Simulation summary

Ca2Zn3Al5 in No. 72 by r2SCAN meta-GGA => Ca 3d partial density of states at the Fermi level per eV per Ca atom 0.31, Zn 3d partial density of states at the Fermi level per eV per Zn atom 0.011, Al 3p partial density of states at the Fermi level per eV per Al atom 0.36
NaTl2MnCl6 in I4/m by r2SCAN+U+rVV10 => ΔHf -1.40 eV atom⁻¹
AgIBr2 in No. 12 by r2SCAN+rVV10 => atomic volume 30.3 Å^3/atom
huntite-type HoAl3(BO3)4 by r2SCAN meta-GGA => atomic volume 8.9 Å^3/atom; vs experiment: volume = 9.00 Å³/atom (100 K, diffraction)